{"compound": "Au2Br3", "space_group": "R-3c", "method": "PET-OMat-S (machine-learned potential)", "remark": "without LO-TO splitting", "highest zone-center phonon [cm-1]": 152}
{"compound": "half-Heusler MgCuSn", "method": "PET-OMat-S (machine-learned potential)", "volume [Å³/atom]": 20.2, "expt.": "volume = 20.09 Å³/atom (diffraction)"}
{"compound": "YIn3Ga2N6", "space_group": "P3m1, no. 156", "method": "r2SCAN0", "calculated band gap [eV]": 2.81}
{"compound": "Ba2CaTi3O9", "space_group": "Amm2, no. 38", "system": "+1.5% biaxial strain in the (001) plane", "method": "DFT (PBEsol)", "electron effective mass [m_e]": 0.84}
{"compound": "Ti2Nb3N5", "space_group": "R-3m, no. 166", "system": "+1% biaxial strain in the (11-20) plane", "method": "DFT (r2SCAN)", "density of states within about 0.2 eV of the Fermi level [states/eV per atom]": 0.453}
{"compound": "NiAs-type SnCu", "space_group": "P6_3/mmc, no. 194", "system": "-4.5% uniaxial strain along [0001], other dimensions held", "method": "DFT (LDA)", "remark": "without LO-TO splitting", "highest zone-center phonon [cm-1]": 325}
{"compound": "LiBiHf2O6", "space_group": "Fm-3m, no. 225", "method": "DFT (PBEsol)", "remark": "doubtful", "electron effective mass [m_e]": 0.25}
{"compound": "InAl2NAs2", "space_group": "I-4m2", "method": "PET-OMat-S (machine-learned potential)", "bulk modulus [GPa]": 80}